Calculated properties

AgCu3OS (R3m) by GW (G0W0 from PBE) → theoretical minimum direct band gap 1.788 eV
SiC (P3m1) by GFN1-xTB (tight binding) (remark: doubtful: it relaxed to a cell whose proportions differ from the given one's by over 8%) → mean atomic volume 11.8 Å3/atom [observed: SiC (R3m): volume 10.35 Å³/atom (diffraction)]
trirutile CoTa2O6, spins alternating (001) planes by PBEsol → max. atomic spin moment ms 2.541 μ_B, energy difference ΔE relative to the calculation started from ferromagnetic (FM) order 7.84 meV per Co atom
Co2InSb (Fm-3m), at 4 GPa by r2SCAN → mean density of states in a window of roughly ±0.2 eV centred on EF 0.288 states/eV per atom, Fermi-surface average of vF 5.098 10⁵ m/s, spin polarization around the Fermi energy 10.56 %, max. atomic spin moment ms 1.063 μ_B
Sn2CdHgTe4 (Cm) by PBEsol → CBM effective mass 0.19 m_0
Ti2HfCN2 (Imm2) by PET-OMAD-S (machine-learned potential) → mean atomic volume 10.3 Å3/atom
Mn2SeTe (P-6m2) by PET-OMat-S (machine-learned potential) → C44 21.31 GPa
SrZn2Ge2 (I4/mmm), at 1 GPa by BLYP → mean density of states in a window of roughly ±0.2 eV centred on EF 0.247 states/eV per atom
Ca3NSb (Pm-3m), on the lattice of Ca3NBi by LDA → C44 52.39 GPa, ν_VRH 0.164, polycrystalline P-wave velocity 5.872 km s⁻¹, polycrystalline transverse sound velocity 3.723 km s⁻¹, Debye temperature ΘD from the average sound velocity 435.1 K
B1 ZrN, -1.5% biaxial strain in the (001) plane by MACE-MPA-0 (machine-learned potential) → strain-induced change in total energy 9.920 meV per atom, mean in-plane stress σ∥ (positive = tensile) -9.023 GPa
VNb2GeSi5 (I4mm), at 6 GPa by LDA → mean atomic volume 13.6 Å3/atom
Mg4HfTiO8 (P2221), +2.4% biaxial strain in the (001) plane by PBEsol → mean atomic volume 11.4 Å3/atom